When La₂CoO₄ in Cmce (initial space group Cmc21) is calculated with DFT-PBEsol, the calculated Eg is 0.00 eV.
We ran DFT-PBE on ordered Ga₀.₅Al₀.₅N in P3m1 (biaxially strained by +1% in the (0001) plane) and found that its a is 3.204 angstrom, its unit cell dimension c is 15.34 angstrom, its volumetric mass density is 4.555 g/cm3, its average nearest-neighbor distance ⟨dNN⟩ is 1.931 angstrom, its shortest Al–X distance (X in the first shell) is 1.909 angstrom and its longest Al bond length in the first coordination shell is 1.936 angstrom.
We ran DFT (LDA) on MgSc7 in P-6m2 (+2.4% biaxial strain in the (0001) plane) and found that its calculated Eg is 0.00 eV.
When ordered GaTe₀.₅Se₀.₅ in R3m (biaxially strained by -0.75% in the (0001) plane) is calculated with PBE+D3(BJ), the a is 3.909 angstrom, the unit cell dimension c is 24.41 angstrom, the volumetric mass density is 5.339 g/cm3, the average nearest-neighbor distance ⟨dNN⟩ is 2.508 angstrom, the shortest Se–X distance (X in the first shell) is 2.521 angstrom and the longest Se bond length in the first coordination shell is 2.521 angstrom.
We ran DFT (LDA) on wurtzite CdS in P63mc and found that its atomic volume is 24.4 Å³/atom. Experimentally, CdS (P63mc) has a volume of 25.12 Å³/atom (diffraction).
We ran r2SCAN+rVV10 on ordered In₀.₅Ga₀.₅S in P-6m2 and found that its atomic volume is 23.9 Å³/atom.
When α-cristobalite SiO₂ in P4₁2₁2 (under +2.25% shear between [110] and [001]) is calculated with GW (G0W0 from PBE), the calculated Eg is 8.71 eV. As measured, unstrained SiO2 (quartz, P3121) has a band gap of 9.0 eV (approximate).
We ran PET-OMat-S (machine-learned potential) on TaWCo₄ in F-43m and found that its shear modulus (VRH average) is 118.6 GPa, its Young's modulus (Voigt–Reuss–Hill average) is 304.0 GPa, its elastic constant C11 is 368.2 GPa, its elastic constant C12 is 163.9 GPa, its elastic constant C44 is 131.1 GPa and its Poisson's ratio (Hill) is 0.282.
We ran DFT-PBE on AlBN2 in Cm (-1% biaxial strain in the (001) plane) (remark: doubtful) and found that its direction-averaged hole mass mh (harmonic mean) is 0.939 m0.
When Ca₃Cu₂O₄Cl₂ in I4/mmm (biaxially strained by -1% in the (001) plane) is calculated with DFT-PBEsol, the atomic volume is 13.8 Å³/atom.
We ran PBE+D3(BJ) on WMoSe₃Te in P3m1 (uniaxial strain ε = -0.75% along [1-100]) and found that its a is 3.316 angstrom, its unit cell dimension c is 12.99 angstrom, its volumetric mass density is 8.607 g/cm3, its average nearest-neighbor distance ⟨dNN⟩ is 2.562 angstrom, its shortest W–X distance (X in the first shell) is 2.532 angstrom and its longest W bond length in the first coordination shell is 2.712 angstrom.
We ran DFT-PBEsol on Ag₂PdSn in Pm (biaxially strained by -1.5% in the (100) plane) and found that its atomic volume is 17.0 Å³/atom.
We ran DFT-PBEsol on Ta₂CrC₃ in C2/m and found that its atomic volume is 10.2 Å³/atom.
We ran PW91 on BaZrS₃ in P6₃/mmc (remark: doubtful: it includes the strain energy of another functional's geometry) and found that its formation energy per atom is -2.02 eV atom⁻¹.
When Y₂InGaO₆ in P-6m2 is calculated with SCAN, the calculated Eg is 2.84 eV.
We ran PBE+D3(BJ) on InB₅N₆ in R32 and found that its volumetric mass density is 3.474 g/cm3, its average nearest-neighbor distance ⟨dNN⟩ is 1.518 angstrom, its a is 4.651 angstrom, its unit cell dimension c is 19.36 angstrom and its mean In-site bond distance (CN = 3) is 1.940 angstrom.